First-principles data

[PET-OMat-S (machine-learned potential)] Ni2Pt3Fe (Pmmm): E_form = -0.2 eV per atom
[DFT (LDA)] WTiO5 (Amm2): E_form = -2.8 eV per atom
[SevenNet-0 (machine-learned potential)] Ga2PtLi (Fm-3m): E_form = -0.6 eV per atom
[PBE+U] AgFe2NaF7 (Imma): E_form = -2.5 eV per atom
[DFT (LDA)] SnS2 (I-42d): E_form = -0.4 eV per atom [lab value: SnS2 (hexagonal, P-3m1): formation enthalpy -153.6 kJ/mol, or -0.5307 eV/atom (298.15 K)]
[PET-OMAD-S (machine-learned potential)] Be3Cd3S4Se2 (P3m1): E_form = -0.7 eV per atom
[PET-MAD-S 1.6 (machine-learned potential)] Ga7P6As (R3m): E_form = -0.5 eV per atom
[MACE-MPA-0 (machine-learned potential)] TaCo2Ti (P4/mmm) (remark: not the ground state): E_form = -0.2 eV per atom
[PET-OMat-S (machine-learned potential)] Cr3VSi4 (R3): E_form = -0.3 eV per atom
[optB86b-vdW] Nb2Ti7 (P-6m2) (remark: doubtful: it includes the strain energy of another functional's geometry): E_form = 0.0 eV per atom
[MACE-MPA-0 (machine-learned potential)] Ni2FeMn (Imm2): E_form = 0.0 eV per atom
[SevenNet-0 (machine-learned potential)] Pb3RhLa (I4mm) (remark: doubtful: it relaxed to a cell whose proportions differ from the given one's by over 8%): E_form = -0.3 eV per atom
[SCAN] Zr4HfN5 (R-3m) (remark: doubtful: it includes the strain energy of another functional's geometry): E_form = -2.0 eV per atom
[WC] Sn2CdMgO6 (R3) (remark: doubtful: it includes the strain energy of another functional's geometry): E_form = -1.8 eV per atom
[DFT-PBEsol] Ac3Si (P63/mmc): E_form = -0.1 eV per atom
[PET-OMat-S+D3(BJ) (machine-learned potential)] CsPt2Te3 (R-3m): E_form = -0.5 eV per atom
[PET-MAD-S 1.6 (machine-learned potential)] In2GaSb3 (Cmcm) (remark: doubtful: it relaxed to a cell whose proportions differ from the given one's by over 8%): E_form = 0.0 eV per atom
[SevenNet-l3i5 (machine-learned potential)] ZrHfCN (P2/m), P2/m-ordered, unlike-pair fraction 25%: E_form = -1.4 eV per atom
[TPSS] Co6ZrSi6 (P6/mmm) (remark: doubtful: it includes the strain energy of another functional's geometry): E_form = -0.6 eV per atom
[optB88-vdW] ReSSe (P-6m2) (remark: doubtful: it includes the strain energy of another functional's geometry): E_form = -0.2 eV per atom
[DFT-PBEsol] K2Li2Ta3NbO12 (R3): E_form = -2.7 eV per atom
[DFT-PBE] PbSi2C3 (P3m1): E_form = 0.5 eV per atom
[DFT-PBE] TiZrSi2O8 (P1): E_form = -3.0 eV per atom
[MACE-MPA-0 (machine-learned potential)] Zn3CdO4 (P-4m2): E_form = -1.4 eV per atom
[DFT (LDA)] Sn3In4Ba (P4/mmm): E_form = -0.2 eV per atom
[DFT-PBE] AlGaN2 (P3m1): E_form = -0.9 eV per atom
[DFT (LDA)] GeSc4Te7 (P-3m1) (remark: doubtful: it includes the strain energy of another functional's geometry): E_form = -1.0 eV per atom
[rSCAN] NiCoGeSi (Pm) (remark: doubtful: it includes the strain energy of another functional's geometry): E_form = -0.3 eV per atom
[DFT-PBEsol] MgSrF4 (P4/mmm): E_form = -3.6 eV per atom
[DFT (LDA)] γ-Si3N4 (Fd-3m) (remark: doubtful: it includes the strain energy of another functional's geometry): E_form = -1.4 eV per atom [lab value: formation enthalpy -776 kJ/mol (powder, oxide melt drop solution calorimetry)]
[DFT-PBE] Ru5Cu2Al3 (P2/m) (remark: doubtful: it includes the strain energy of another functional's geometry): E_form = -0.2 eV per atom
[DFT (LDA)] Cd4S2TeSe (Amm2) (remark: doubtful: it includes the strain energy of another functional's geometry): E_form = -0.5 eV per atom